Crystal; Space group; Case; Functional; Remark; Result; experiment
Ru3MnLa2As4; P-4m2, tetragonal; -; DFT-PBEsol; -; "density of states within about 0.2 eV of the Fermi energy 0.758 states/eV per atom; near-E_F spin polarization -13.68 %; maximum spin magnetic moment on a single atom 2.762 μ_B"; -
AgNi3Co4; P2/m, monoclinic; -; MACE-MPA-0 (machine-learned potential); -; formation energy 0.2 eV atom⁻¹; -
HgZn2Se3; P1, triclinic; -; r²SCAN+rVV10; -; harmonic average of the effective mass of holes over crystal directions 0.480 m₀; -
ordered ZrIn0.5Al0.25Ga0.25; Cmmm, orthorhombic; -2% biaxial strain in the (001) plane; DFT (r2SCAN); -; cell volume per atom 20 Å³ per atom; -
InCu2AgAu2; P-6m2, hexagonal; -; SevenNet-l3i5 (machine-learned potential); without LO-TO splitting; highest phonon wavenumber at q = 0 (without LO–TO splitting) 168 cm^-1; -
WSSe; P3m1; -; PET-OMat-S+D3(BJ) (machine-learned potential); -; cell volume per atom 19 Å³ per atom; -
Pt2SnS2Se4; P3m1, trigonal; +1.2% uniaxial strain along [1-100]; rev-vdW-DF2; -; cell volume per atom 22 Å³ per atom; -
Co6NiRu; Pmm2, orthorhombic; -; DFT-PBEsol; -; formation energy 0.1 eV atom⁻¹; -
Ir2MgO6; P4_2/mnm, tetragonal; -; MACE-MPA-0 (machine-learned potential); -; bulk modulus K 186 GPa; -
TlMoOCl4; C2, monoclinic; -; DFT (r2SCAN); -; maximum spin magnetic moment on a single atom 0.850 μ_B; -
AlMo4GeC2; P-6m2, hexagonal; +2.4% biaxial strain in the (10-10) plane; r²SCAN+rVV10; -; computed energy gap 0.0 eV; -
MgO; R3m, rhombohedral; -; DFT-PBEsol; -; "harmonic average of the effective mass of holes over crystal directions 1.064 m₀; median energy of optical transitions 9.057 eV"; -
orthorhombic perovskite MnLaO3; -; -; DFT-PBEsol; -; computed energy gap 0.0 eV; band gap = 1.5 eV (Jahn-Teller distorted perovskite, single crystal, reflectance with Kramers-Kronig analysis)
ZnV2O4; I41/amd; +1% biaxial strain in the (100) plane; MACE-MPA-0 (machine-learned potential); -; cell volume per atom 11 Å³ per atom; unstrained ZnV2O4 (Fd-3m): volume = 10.62 Å³/atom (diffraction)
PtCoRhTa; Pmmm, orthorhombic; -; DFT-PBEsol; -; Θ_D (elastic) 429.4 K; -
Ni2CoHf3Si3; P3m1, trigonal; +1.5% uniaxial strain along [0001]; DFT (r2SCAN); -; cell volume per atom 16 Å³ per atom; -
delafossite CuAlO2; R-3m; +1% uniaxial strain along [0001]; PET-MAD-S 1.6 (machine-learned potential); -; cell volume per atom 10 Å³ per atom; unstrained CuAlO2 (R-3m): volume = 10.04 Å³/atom (diffraction)
Al4CuCo3; Pmmm, orthorhombic; -; DFT (r2SCAN); -; "ρ_calc 6.112 g/cc; mean nearest-neighbor separation 2.448 Å; a 2.920 Å; b-axis lattice constant 4.019 Å; cell length c 8.061 Å; average of the 8 shortest interatomic distances from the Co site 2.475 Å"; -
V12As3P; Fm-3; -; SG4; -; cell volume per atom 13 Å³ per atom; -
HfCoGe; Pnma; +1.5% uniaxial strain along [010]; DFT (r2SCAN); -; cell volume per atom 15 Å³ per atom; -
Mg2Ga2O2Se3; P-3m1; -; r²SCAN+D3(BJ); -; "ρ_calc 4.607 g/cc; mean nearest-neighbor separation 2.136 Å; a 3.629 Å; cell length c 14.44 Å; average O-site bond length (first coordination sphere) 1.791 Å"; -
Pd2ZrSb; P6_3/mmc, hexagonal; on the lattice of ZrNi2Sb; DFT-PBEsol; -; bulk modulus K 324 GPa; -
C8H8Br4; P2_1/c, monoclinic; -; rVV10; doubtful; CBM effective mass 2.24 m₀; -
MnCdSe2; Cm, monoclinic; +1.6% biaxial strain in the (001) plane, other dimensions held; mBJ; doubtful; harmonic average of the effective mass of holes over crystal directions 0.655 m₀; -
FeMgC2O6; R-3, rhombohedral; -; hybrid DFT (HSE06); -; magnetic moment per atom 0.4 μB per atom; -
PtNi3S6; R32; -; DFT (r2SCAN); -; cell volume per atom 16 Å³ per atom; -
Cu6LuO8; Fm-3m, cubic; -; SevenNet-l3i5 (machine-learned potential); -; bulk modulus K 140 GPa; -
Al4Ga2As5P; P3m1, trigonal; -; DFT (r2SCAN); -; Θ_D (elastic) 396.4 K; -
NiPdF6; R-3, rhombohedral; spins parallel; r²SCAN0; -; maximum spin magnetic moment on a single atom 1.791 μ_B; -
Sn4Co2Y3; P-6, hexagonal; -; r²SCAN+rVV10; -; density of states within about 0.2 eV of the Fermi energy 0.288 states/eV per atom; -
demicheleite-(Br) (BiSBr); Pnma; -; r²SCAN+D4; -; computed energy gap 2.3 eV; band gap = 1.88 eV (SbSI type)
In3Ga4BSb8; P3m1; +1.2% uniaxial strain along [11-20]; DFT (r2SCAN); -; "a 4.359 Å; cell length c 28.98 Å; ρ_calc 5.556 g/cc; mean nearest-neighbor separation 2.639 Å; minimum first-shell coordination distance d_min of Sb 2.320 Å; longest Sb–X distance (X = first-shell neighbor) 2.831 Å"; -